We ran PET-OMat-S (machine-learned potential) on tetragonal ordered Ga₀.₅Al₀.₅N (space group P4/mmm) ([001] axis strained uniaxially by -2%) (remark: without LO-TO splitting) and found that its ω_max(Γ) is 677 cm⁻¹.
In the lab, PbTe (rocksalt, Fm-3m) at ambient pressure shows a smallest direct gap of 0.32 eV (300 K). We ran WC+SOC on rock-salt PbTe (space group Fm-3m) (at 2 GPa) (remark: doubtful: the gap is so narrow that the bands may be crossed or inverted) and found that its calculated Eg (direct) is 0.033 eV.
We ran DFT (PBEsol) on rock-salt ScN (space group Fm-3m) and found that its density of states N(E) averaged over approximately EF ± 0.2 eV is 0.031 states/eV per atom, its VRH shear modulus G is 166.3 GPa, its Hill-averaged Young's modulus is 396.3 GPa, its C11 is 429.3 GPa, its C12 is 106.4 GPa and its C44 is 169.7 GPa.
Experimentally, unstrained RbF (NaCl structure, Fm-3m) has a band gap of 10.3 eV. When RbF (space group Fm-3m) (on the lattice of CsF) is calculated with DFT (PBE), the calculated Eg is 4.78 eV.
We ran DFT (PBEsol) on trigonal ordered Ga₀.₅Al₀.₅P (space group P3m1) and found that its Debye temperature from elastic wave velocities is 465.7 K.
When trigonal Ag₂IrY₃ (space group P-3m1) is calculated with DFT (PBEsol), the density is 8.684 g cm⁻³, the mean NN distance is 2.991 Å, the a is 4.944 Å, the c is 6.096 Å, the mean Ir–neighbor distance (8 nearest neighbors) is 3.005 Å and the mean Ag–neighbor distance (8 nearest neighbors) is 3.054 Å.
When LiCu (space group P4/mmm) is calculated with r2SCAN meta-GGA, the density of states N(E) averaged over approximately EF ± 0.4 eV is 0.301 states/eV per atom.
When TaSiC2 (space group P-4m2) is calculated with MACE-MPA-0 (machine-learned potential), the lowest q = 0 optical phonon frequency ν_opt (minus sign if imaginary) is 173.4 cm⁻¹.
In the lab, BeS (F-43m) shows a bulk modulus of 105 GPa. When zincblende BeS is calculated with DFT (PBE), the K0 is 93 GPa.
When TiMo3 (space group Cmmm) is calculated with PET-OMat-S (machine-learned potential) (remark: without LO-TO splitting), the ω_max(Γ) is 245 cm⁻¹.
When CaMg2Sb2 (space group P-3m1) (-1% biaxial strain in the (0001) plane) is calculated with PBE0@PBE, the calculated Eg is 2.12 eV.
When CSnTi₂ MAX phase (space group P6₃/mmc) is calculated with WC, the density of states N(E) averaged over approximately EF ± 0.2 eV is 0.455 states/eV per atom.
We ran GW (G₀W₀@PBEsol) on trigonal ordered Sc₀.₅Ga₀.₅N (space group P3m1) and found that its calculated Eg is 3.11 eV.
We ran DFT (PBEsol) on tetragonal AlRu (space group P4/mmm) (fixed RuIr cell) and found that its mean NN distance is 2.681 Å and its average Al-site bond length (12 nearest neighbors) is 2.684 Å.
We ran DFT (PBEsol) on trigonal Mg₃P₂ (space group P-3m1) and found that its orientationally averaged refractive index in the long-wavelength limit is 3.050.
We ran WC on purple plague (Al₂Au) (space group Fm-3m) (-1% equibiaxial strain in (001)) and found that its density of states N(E) averaged over approximately EF ± 0.2 eV is 0.303 states/eV per atom and its average vF is 10.78 10⁵ m/s.
When trigonal Al₂C₂Ca (space group P-3m1) is calculated with PET-OMat-S (machine-learned potential), the formation energy per atom is -0.27 eV atom⁻¹.
Experimentally, SrF2 (Fm-3m) has a volume of 16.26 Å³/atom (diffraction). When cubic SrF2 (space group Fm-3m) is calculated with DFT (PBE), the cell volume per atom is 16.7 Å³ per atom.
When trigonal B₂BaH₂ (space group P-3m1) is calculated with DFT (PBE), the cell volume per atom is 11.5 Å³ per atom.
When rhombohedral ordered Mg₀.₅Cd₀.₅Se (space group R-3m) is calculated with DFT (PBE), the formation energy per atom is -0.89 eV atom⁻¹.
When Ti3SiRu4 (space group Im-3m) is calculated with DFT (PBEsol), the formation energy per atom is -0.82 eV atom⁻¹.
Measurements on InN (P63mc) find a C11 of 225 GPa (film, grazing-incidence inelastic x-ray scattering), a C13 of 108 GPa (film, grazing-incidence inelastic x-ray scattering) and a C33 of 265 GPa (film, grazing-incidence inelastic x-ray scattering). Measurements on InN (P63mc) at ambient pressure find a C12 of 104 GPa (298 K). When wurtzite InN (space group P63mc) (at 6 GPa) is calculated with DFT (PBEsol), the VRH shear modulus G is 51.21 GPa, the Hill-averaged Young's modulus is 139.0 GPa, the C11 is 237.2 GPa, the C12 is 136.3 GPa, the C13 is 116.8 GPa and the C33 is 244.8 GPa.
We ran Stillinger-Weber (force field) on cubic ordered HgTe₀.₂₅S₀.₇₅ (space group P-43m) and found that its VRH shear modulus G is 20.74 GPa, its Hill-averaged Young's modulus is 55.84 GPa, its highest zone-center phonon frequency of the computed cell is 338.8 cm⁻¹, its enthalpy of mixing ΔH_mix from the F-43m end members HgTe and HgS is 19.85 meV/atom, its ν (Hill average) is 0.346 and its isotropic aggregate VP is 3.346 km/s.
We ran DFT (PBE) on tetragonal ClHPb (space group P4/nmm) (fixed PbFCl cell) and found that its calculated Eg (direct) is 2.326 eV.
We ran DFT (PBEsol) on CuPt-ordered In₀.₅Al₀.₅P (space group R3m) and found that its Debye temperature from elastic wave velocities is 374.7 K.
We ran DFT (PBEsol) on cubic BaCl₂ (space group Fm-3m) and found that its hole effective mass (harmonic mean over directions) is 1.143 m_0, its VRH shear modulus G is 13.14 GPa, its Hill-averaged Young's modulus is 34.89 GPa, its C11 is 56.60 GPa, its C12 is 22.22 GPa and its C44 is 10.97 GPa.
We ran DFT (PBEsol) on hexagonal La₂O₂S and found that its K0 is 108 GPa.
As measured, CsF (Fm-3m) has a volume of 27.11 Å³/atom (diffraction). When NaCl-type CsF is calculated with DFT (PBEsol), the cell volume per atom is 26.4 Å³ per atom.
When trigonal CNbSiW (space group P3m1) is calculated with DFT (PBEsol) (remark: without LO-TO splitting), the ω_max(Γ) is 645 cm⁻¹.
We ran DFT (PBEsol) on trigonal Al₃CoTi (space group P3m1) and found that its formation energy per atom is -0.29 eV atom⁻¹.
As measured, Cl2Sr (fluorite, Fm-3m) at ambient pressure has a Poisson's ratio of 0.328 (300 K, Hill average from single-crystal constants, resonance), a longitudinal speed of sound of 4.122 km/s, a transverse speed of sound of 2.173 km/s (298 K, isotropic Hill average from single-crystal constants, Brillouin scattering elastic constants) and a Debye temperature of 235.7 K (single crystal, 300 K, from elastic constants, isotropic Hill average from single-crystal elastic constants, ultrasonic pulse). When fluorite-type Cl₂Sr (at 0.5 gigapascals) is calculated with DFT (PBEsol), the ν (Hill average) is 0.332, the isotropic aggregate VP is 4.347 km/s, the aggregate shear-wave velocity VS is 2.178 km/s and the Debye temperature from elastic wave velocities is 241.8 K.
We ran DFT-LDA on tetragonal KLiTe (space group P4/nmm) (remark: doubtful) and found that its hole effective mass (harmonic mean over directions) is 0.595 m_0.